Relaxed structures from a DFT study of 3C-SiC (F-43m) with Ti on 1.56% of the Si sites (7.6×10²⁰ cm⁻³); periodic array of neutral dopants, at the undoped r2SCAN lattice

They can include metastable forms, forms that only their symmetry keeps from distorting, and reference structures, such as a clean host or a free molecule. Many lattices were held, and may come from another functional.

A doped cell (64 C, 63 Si and 1 Ti atoms), relaxed in r2SCAN on the undoped crystal's lattice:
128
Lattice="0 8.7134 8.7134 8.7134 0 8.7134 8.7134 8.7134 0" pbc="T T T"
Ti 0 0 0
Si 2.192 2.192 0.001
Si 4.357 4.357 -0.001
Si 6.521 6.521 0.001
C 3.276 3.276 1.089
C 5.437 5.437 1.089
C 1.154 1.154 1.154
C 7.559 7.559 1.154
Si 2.192 0.001 2.192
Si 0.001 2.192 2.192
Si 4.358 2.179 2.179
Si 2.179 4.358 2.179
Si 6.534 4.356 2.179
Si 4.356 6.534 2.179
Si 8.712 6.521 2.192
Si 6.521 8.712 2.192
C 3.276 1.089 3.276
C 1.089 3.276 3.276
C 5.445 3.268 3.268
C 3.268 5.445 3.268
C 7.624 5.437 3.276
C 5.437 7.624 3.276
C 9.803 7.623 3.269
C 7.623 9.803 3.269
Si 4.357 -0.001 4.357
Si 2.179 2.179 4.358
Si 6.534 2.179 4.356
Si -0.001 4.357 4.357
Si 4.357 4.357 4.357
Si 8.714 4.357 4.357
Si 2.179 6.534 4.356
Si 6.534 6.534 4.358
Si 10.892 6.534 4.358
Si 4.357 8.714 4.357
Si 8.713 8.713 4.357
Si 6.534 10.892 4.358
C 5.437 1.089 5.437
C 3.268 3.268 5.445
C 7.624 3.276 5.437
C 1.089 5.437 5.437
C 5.445 5.445 5.445
C 9.803 5.446 5.446
C 3.276 7.624 5.437
C 7.624 7.624 5.446
C 11.981 7.624 5.446
C 5.446 9.803 5.446
C 9.803 9.803 5.446
C 7.624 11.981 5.446
Si 6.521 0.001 6.521
Si 4.356 2.179 6.534
Si 8.712 2.192 6.521
Si 2.179 4.356 6.534
Si 6.534 4.358 6.534
Si 10.892 4.358 6.534
Si 0.001 6.521 6.521
Si 4.358 6.534 6.534
Si 8.713 6.535 6.535
Si 13.069 6.534 6.534
Si 2.192 8.712 6.521
Si 6.535 8.713 6.535
Si 10.892 8.713 6.535
Si 4.358 10.892 6.534
Si 8.713 10.892 6.535
Si 6.534 13.069 6.534
C 7.559 1.154 7.559
C 5.437 3.276 7.624
C 9.803 3.269 7.623
C 3.276 5.437 7.624
C 7.624 5.446 7.624
C 11.981 5.446 7.624
C 1.154 7.559 7.559
C 5.446 7.624 7.624
C 9.803 7.624 7.624
C 14.157 7.623 7.623
C 3.269 9.803 7.623
C 7.624 9.803 7.624
C 11.981 9.803 7.624
C 5.446 11.981 7.624
C 9.803 11.981 7.624
C 7.623 14.157 7.623
Si 6.521 2.192 8.712
Si 4.357 4.357 8.714
Si 8.713 4.357 8.713
Si 2.192 6.521 8.712
Si 6.535 6.535 8.713
Si 10.892 6.535 8.713
Si 4.357 8.713 8.713
Si 8.713 8.713 8.713
Si 13.07 8.713 8.713
Si 6.535 10.892 8.713
Si 10.892 10.892 8.713
Si 8.713 13.07 8.713
C 7.623 3.269 9.803
C 5.446 5.446 9.803
C 9.803 5.446 9.803
C 3.269 7.623 9.803
C 7.624 7.624 9.803
C 11.981 7.624 9.803
C 5.446 9.803 9.803
C 9.803 9.803 9.803
C 14.157 9.803 9.803
C 7.624 11.981 9.803
C 11.981 11.981 9.803
C 9.803 14.157 9.803
Si 6.534 4.358 10.892
Si 4.358 6.534 10.892
Si 8.713 6.535 10.892
Si 6.535 8.713 10.892
Si 10.892 8.713 10.892
Si 8.713 10.892 10.892
Si 13.069 10.892 10.892
Si 10.892 13.069 10.892
C 7.624 5.446 11.981
C 5.446 7.624 11.981
C 9.803 7.624 11.981
C 7.624 9.803 11.981
C 11.981 9.803 11.981
C 9.803 11.981 11.981
C 14.159 11.981 11.981
C 11.981 14.159 11.981
Si 6.534 6.534 13.069
Si 8.713 8.713 13.07
Si 10.892 10.892 13.069
Si 13.07 13.07 13.07
C 7.623 7.623 14.157
C 9.803 9.803 14.157
C 11.981 11.981 14.159
C 14.159 14.159 14.159
